Calculated properties

r2SCANh gives In₅GaAs₃Sb₃ in P3m1, No. 156 (remark: doubtful: the k-points may have missed a band edge, or a crossing of bands) a calculated largest gap near EF of 0.240 eV and a calculated energy gap between occupied and unoccupied states of 0.240 eV.

HSE06 predicts that wurtzite-derived magnesium germanium nitride has a calculated largest gap near EF of 4.177 eV and a calculated energy gap between occupied and unoccupied states of 4.177 eV. In experiments on MgGeN2 (Pna21), the band gap is 4.28 eV (film, optical transmittance).

HSE06 gives RbVP₂S₇ in C2, No. 5 a calculated largest gap near EF of 2.333 eV, a calculated energy gap between occupied and unoccupied states of 2.333 eV and a largest local magnetic moment (spin contribution) of 1.842 μ_B.

HISS gives a neutral S vacancy (site 3 of 3) in Cu2MnGeS4 in Pmn21 (32-atom cell) a calculated largest gap near EF of 2.236 eV, a calculated energy gap between occupied and unoccupied states of 2.236 eV, a total magnetic moment per cell of 20 μ_B and a largest local magnetic moment (spin contribution) of 4.510 μ_B. In the lab, undoped Cu2MnGeS4 (orthorhombic wurtz-stannite, Pmn21) shows a band gap of 2.21 eV (powder, diffuse reflectance UV-vis-NIR).

HSE06+D3(BJ) gives a neutral In-on-Hf antisite (site 1 of 2) in CuInHf2O6 in R3 (40-atom cell) a calculated largest gap near EF of 2.131 eV, a calculated energy gap between occupied and unoccupied states of 0.099 eV and a largest local magnetic moment (spin contribution) of 0.283 μ_B.

HISS predicts that LaSc₃O₆ in R3, No. 146 has a calculated largest gap near EF of 6.939 eV and a calculated energy gap between occupied and unoccupied states of 6.939 eV.

rVV10 predicts that RbTaSBr₄ in C2, No. 5 has a calculated largest gap near EF of 1.811 eV and a calculated energy gap between occupied and unoccupied states of 1.811 eV.

DD-r2SCANH gives W substituting for Mo (site 1 of 2) in LaAgMo2O8 in I-4 (10% W) a calculated largest gap near EF of 5.138 eV and a calculated energy gap between occupied and unoccupied states of 5.138 eV.